Computed values

- Hf$_2$ZrP$_2$ (P4/mbm, tetragonal): DFT-r2SCAN formation energy from the elements -1.2 eV/atom
- Rb$_3$LaCe$_2$Te$_6$ (C2/m, monoclinic): r2SCAN+rVV10 formation energy from the elements -1.7 eV/atom
- Y4NiRh (C2/c): DFT-r2SCAN formation energy from the elements -0.4 eV/atom
- Ba$_5$In$_2$ (C2/c, monoclinic): DFT-r2SCAN formation energy from the elements -0.4 eV/atom
- Sr2Pb2YCu3O8 (Pmna): r2SCAN+U formation energy from the elements -2.0 eV/atom
- Sc$_3$Bi$_2$As (Fddd, orthorhombic): r2SCAN+rVV10 formation energy from the elements -1.1 eV/atom
- MgMn2Ni9 (P4/mmm): DFT-r2SCAN formation energy from the elements -0.1 eV/atom
- TiV$_{12}$Mo$_6$ (P-1, triclinic): DFT-r2SCAN formation energy from the elements -0.1 eV/atom
- SrNi2Sn2O7 (I4/mmm): r2SCAN+U formation energy from the elements -1.9 eV/atom
- Ba$_3$CaAl$_8$ (R3m, rhombohedral): DFT-r2SCAN formation energy from the elements -0.2 eV/atom
- SnBi (C2/m, monoclinic): r2SCAN+rVV10 formation energy from the elements 0.1 eV/atom
- Sr3Al2TiO9 (P-3m1): DFT-r2SCAN formation energy from the elements -3.1 eV/atom
- Mg14CoCrO16 (P4/mmm): r2SCAN+U formation energy from the elements -2.8 eV/atom
- Cu$_2$CoB$_2$O$_6$ (P2$_1$/c, monoclinic): r2SCAN+U formation energy from the elements -1.7 eV/atom
- YCo2Al2 (I4/mmm): DFT-r2SCAN formation energy from the elements -0.3 eV/atom
- Ru$_3$Ir$_5$ (Pmm2, orthorhombic): DFT-r2SCAN formation energy from the elements 0.0 eV/atom
- C$_6$H$_5$Br$_3$Se (C2/c, monoclinic): r2SCAN+rVV10 formation energy from the elements 0.0 eV/atom
- SrMgBr$_4$ (P2/m, monoclinic): r2SCAN+rVV10 formation energy from the elements -2.0 eV/atom
- C$_{15}$H$_{10}$BrClO$_3$S (P-1, triclinic): r2SCAN+rVV10 formation energy from the elements -0.1 eV/atom
- CaGeO$_3$ (R-3, rhombohedral): DFT-r2SCAN formation energy from the elements -2.5 eV/atom; vs experiment: CaGeO3 (P-1): formation enthalpy -1280 kJ/mol (298 K, thermochemical tables)
- MnHf$_3$Se$_8$ (R-3m, rhombohedral): r2SCAN+rVV10 formation energy from the elements -1.3 eV/atom
- FeSn$_2$F$_6$ (P-1, triclinic): r2SCAN+U+rVV10 formation energy from the elements -2.4 eV/atom
- Na$_2$(HF$_2$)F$_2$ (P2/m, monoclinic): DFT-r2SCAN formation energy from the elements -2.2 eV/atom
- Mg$_5$Ag$_4$Zn (P4/mmm, tetragonal): DFT-r2SCAN formation energy from the elements -0.2 eV/atom